Simulation summary

- TiHfTaSe6 (titanium hafnium tantalum selenide) in P1, neutral vacancy on the Se sublattice (next to 2 Hf and 1 Ta), simulation box of 36 atoms: HSE06+D3(BJ) density of electronic states g(E) within roughly 0.4 eV on either side of the Fermi level 0.301 states/eV per atom
- Zn2NI in Pnma: HSE06 lattice parameter a 6.376 Å, length of lattice vector b 6.264 Å, cell parameter along the c axis 8.036 Å, D_calc 5.623 g/cc, mean nearest-neighbor separation 2.174 Å, closest atom–atom distance 1.899 Å; vs measured: a = 6.359 Å (X-ray diffraction, on the paper's own axes)
- Hf2CrRh intermetallic in P4/mmm, neutral vacancy on the Cr sublattice, 32-atom supercell, referenced to the pure elements: r2SCAN defect formation enthalpy ΔHf 1.18 eV
- Al3N2As in P3m1, neutral vacancy on the N sublattice (site 3 of 4), 36-atom supercell, referenced to the pure elements: rev-vdW-DF2 (remark: doubtful: it includes the strain energy of another functional's geometry) defect formation enthalpy ΔHf 5.00 eV
- Ga5N2P2Sb in R3m: HSE06 calculated electronic band gap 0.00 eV
- purple plague (AuAl2), Hf dopant on an Au site, 12.5% Hf doping: PBEsol (remark: doubtful: the k-mesh, or the interpolation on it, may be too coarse) density of electronic states g(E) within roughly 0.4 eV on either side of the Fermi level 0.318 states/eV per atom
- Nb2WMoSe8 in P3m1, Bi substituting for Nb (site 1 of 2), 1 in 8: GFN1-xTB (tight binding) (remark: doubtful: it relaxed to a cell whose proportions differ from the given one's by over 8%) density of electronic states g(E) within roughly 0.4 eV on either side of the Fermi level 0.503 states/eV per atom
- CaCoSb2 in P4/nmm: TASK density of electronic states g(E) within roughly 0.4 eV on either side of the Fermi level 0.547 states/eV per atom, electron spin polarization in an energy window around EF -16.87 %, highest spin magnetic moment among all atomic sites 1.121 μ_B
- RbSc5Te8 (rubidium scandium telluride) in C2/m, neutral vacancy on the Te sublattice (site 2 of 4), simulation box of 28 atoms: vdW-DF (remark: doubtful: the moment doesn't fit the electron count, so bands are partly filled on this k-mesh) net μ_spin per cell 1.495 μ_B, highest spin magnetic moment among all atomic sites 0.290 μ_B
- MnGa2O4 (manganese gallium oxide) in C2/m, (1 1 0) surface, film 8.6 angstroms in thickness: PBEsol (remark: not the ground state) workfunction 4.09 eV
- KScSeTe in R3m, neutral vacancy on the K sublattice, 28-atom supercell, referenced to the pure elements: BEEF-vdW (remark: doubtful: it includes the strain energy of another functional's geometry) defect formation enthalpy ΔHf 2.10 eV
- Ti6PdSb (titanium palladium antimonide) in Pm-3: LDA volume 15.8 Å3/atom
- TaNi intermetallic in P4/nmm, Mo dopant on a Ta site, 1 in every 16 substituted: OFR2 density of electronic states g(E) within roughly 0.4 eV on either side of the Fermi level 0.580 states/eV per atom
- MgLaY, (100) film, about 8 Å thick, with In for the outermost Mg: r2SCAN density of electronic states g(E) within roughly 0.2 eV on either side of the Fermi level 1.548 states/eV per atom
- Ta5C2N3 in P-6m2: r2SCAN lattice parameter a 2.984 Å, cell parameter along the c axis 14.38 Å
- Ca2SnO4 (calcium tin oxide) in Pbam, Be dopant on a Sn site, 1 in every 4 substituted: r2SCAN net μ_spin per cell 2 μ_B, highest spin magnetic moment among all atomic sites 0.587 μ_B